When Fe2PbO4 (space group Fd-3m) is calculated with hybrid DFT (HSE06) (remark: not the ground state; doubtful), the calculated electronic band gap is 1.06 eV.

When ThMg<sub>2</sub>S<sub>4</sub> (space group #65) is calculated with MGGAC, the electron effective mass is 0.59 m_0.

When Al<sub>2</sub>NiTi (space group #63) is calculated with DFT (r2SCAN), the elastic Debye temperature θ<sub>D</sub> is 552.5 K.

When V2Mn (space group I4/mmm) is calculated with HISS, the calculated electronic band gap is 0.00 eV.

We ran BEEF-vdW on Bi<sub>3</sub>Sn<sub>2</sub>Hf<sub>4</sub>Sb<sub>3</sub> (space group #42) and found that its formation enthalpy is -0.13 eV/atom.

When SbGeSi<sub>6</sub> (space group #146) is calculated with DFT (r2SCAN), the mean atomic volume is 20.2 Å³ per atom.

When NiP<sub>2</sub>O<sub>6</sub> (space group #12) (fixed NiV<sub>2</sub>O<sub>6</sub> cell) is calculated with vdW-DF, the magnetic moment per atom is 0.22 μB/atom.

We ran DFT (r2SCAN) on CaC<sub>4</sub>Se<sub>4</sub> (space group #141) (remark: without LO-TO splitting) and found that its maximum zone-center phonon frequency (no LO-TO splitting) is 2129 1/cm.

When Ca3ZnAl3Ga2 (space group P-62m) is calculated with hybrid DFT (HSE06) (remark: doubtful: it includes the strain energy of another functional's geometry), the formation enthalpy is -0.36 eV/atom.

We ran DFT (r2SCAN) on W<sub>4</sub>Ta (space group #166) (+2% (11-20) biaxial strain) and found that its lattice strain perpendicular to the (11-20) planes is -1.781 %.

When fcc Ir (space group Fm-3m) (-0.8% biaxial strain in the (111) plane) is calculated with HSEsol, the density of electronic states g(E) within roughly 0.2 eV on either side of the Fermi level is 0.702 states/eV per atom and the mean carrier speed at the Fermi energy is 9.720 10⁵ m/s.

When CdMgRb<sub>2</sub>F<sub>6</sub> (space group #225) (+0.75% (001) biaxial strain) is calculated with HSEsol, the calculated electronic band gap is 7.12 eV.

We ran rVV10 on SnTiS<sub>3</sub>Se (space group #6) (P = 4 GPa) and found that its lowest Γ-point phonon frequency excluding acoustic modes (imaginary reported as negative) is 16.73 1/cm.

When LaYPtPd (space group Amm2) is calculated with hybrid DFT (HSE06), the formation enthalpy is -1.17 eV/atom.

We ran HSE12s on layered LiMoO2 (space group R-3m) (at 4 GPa) and found that its calculated electronic band gap is 0.00 eV.

We ran DFT (r2SCAN) on MgPtRhIn (space group F-43m) and found that its density of electronic states g(E) within roughly 0.2 eV on either side of the Fermi level is 0.518 states/eV per atom, its mean carrier speed at the Fermi energy is 4.858 10⁵ m/s, its orientationally averaged unscreened plasma frequency is 5.404 eV and its ⟨ρλ⟩ (orientational average) is 11.21 10⁻¹⁶ Ω m².

When SnCuIn (space group #216) is calculated with WC, the mean atomic volume is 21.1 Å³ per atom.

We ran DFT (PBEsol) on Bi<sub>2</sub>SrO<sub>6</sub> (space group #162) and found that its lowest Γ-point phonon frequency excluding acoustic modes (imaginary reported as negative) is 80.80 1/cm.

We ran HSEsol on SnPd<sub>2</sub>Rh (space group #123) (fixed RhNi<sub>2</sub>Sn cell) and found that its lowest Γ-point phonon frequency excluding acoustic modes (imaginary reported as negative) is 169.0 1/cm.

We ran SCAN+rVV10 on TaPdRhAl (space group I4/mmm) and found that its calculated electronic band gap is 0.00 eV.

We ran mBEEF on Ag<sub>2</sub>LiCsBr<sub>4</sub> (space group #23) and found that its harmonic average of the effective mass of holes over crystal directions is 1.040 m_0.

We ran DFT (PBEsol) on Ir<sub>3</sub>Mo (space group #194) (+2.4% (11-20) biaxial strain) and found that its density of electronic states g(E) within roughly 0.2 eV on either side of the Fermi level is 0.627 states/eV per atom, its strain energy is 37.28 meV per atom and its mean in-plane stress (negative in compression) is 16.90 GPa.

Measurements on unstrained GaN (P63mc) find a volume of 11.52 Å³/atom (diffraction). We ran hybrid DFT (HSE06) on rock-salt GaN (space group Fm-3m) (-3% biaxial strain in the (111) plane) and found that its mean atomic volume is 8.9 Å³ per atom.

When CuPdV<sub>3</sub> (space group #42) is calculated with hybrid DFT (HSE06), the calculated electronic band gap is 0.00 eV.

We ran DFT (PBEsol) on LuZnNO (space group #51) and found that its v<sub>t</sub> (polycrystal) is 2.314 km/s and its elastic Debye temperature θ<sub>D</sub> is 328.0 K.

When MnSr<sub>2</sub>O<sub>3</sub> (space group #71) is calculated with AM05, the magnetic moment per atom is 0.58 μB/atom.

When CuAlSTe (space group Cc) (+2% biaxial strain in the (001) plane) is calculated with DFT (r2SCAN), the static dielectric constant κ is 9.6.

We ran DFT (r2SCAN) on Hg<sub>5</sub>S<sub>4</sub>Se (space group #139) and found that its mean atomic volume is 21.7 Å³ per atom.

When HfCuP<sub>2</sub> (space group #129) is calculated with MACE-MPA-0 (machine-learned potential) (remark: without LO-TO splitting), the maximum zone-center phonon frequency (no LO-TO splitting) is 276 1/cm.

We ran DFT (r2SCAN) on AgBC<sub>4</sub>N<sub>4</sub> (space group #215) (+0.75% uniaxial deformation along [111]) (remark: without LO-TO splitting) and found that its maximum zone-center phonon frequency (no LO-TO splitting) is 2323 1/cm.

We ran PET-OMat-S (machine-learned potential) on CaZnSSe (space group Pmm2) and found that its lowest Γ-point phonon frequency excluding acoustic modes (imaginary reported as negative) is 62.17 1/cm.

As measured, PtS2 (P-3m1) has a highest zone-centre phonon of 343 cm⁻¹ (film, Raman). When PtS<sub>2</sub> (space group #186) is calculated with r²SCAN+rVV10 (remark: without LO-TO splitting), the maximum zone-center phonon frequency (no LO-TO splitting) is 346 1/cm.